{"formula": "MoSeTe", "sg": "P6̄m2, no. 187", "xc": "optB88-vdW", "volume per atom [A^3/atom]": 23.7}
{"formula": "AgCuPdSn", "sg": "Pm, no. 6", "case": "+2.4% biaxial strain in the (100) plane", "xc": "DFT-PBEsol", "volume per atom [A^3/atom]": 16.2}
{"formula": "SiS2", "sg": "Pa-3", "measured": "SiS2 (I-42d): volume 21.34 Å³/atom (diffraction)", "xc": "PET-OMAD-S (machine-learned potential)", "volume per atom [A^3/atom]": 15.4}
{"formula": "InLuN₂", "sg": "P4/mmm, no. 123", "xc": "WC", "volume per atom [A^3/atom]": 12.8}
{"formula": "B1 SeSr", "case": "at 4 GPa", "measured": "SeSr (Fm-3m) at ambient pressure: volume 30.23 Å³/atom (diffraction)", "xc": "DFT (r2SCAN)", "volume per atom [A^3/atom]": 28.7}
{"formula": "AsGaIn₃N₃", "sg": "P3m1, no. 156", "xc": "DFT-PBEsol", "volume per atom [A^3/atom]": 17.0}
{"formula": "AgCoKO₂", "sg": "P1̄, no. 2", "xc": "PBE+U", "volume per atom [A^3/atom]": 18.4}
{"formula": "GeO₄Si", "sg": "C2, no. 5", "case": "-1.5% uniaxial strain along [001]", "xc": "DFT-PBEsol", "volume per atom [A^3/atom]": 15.7}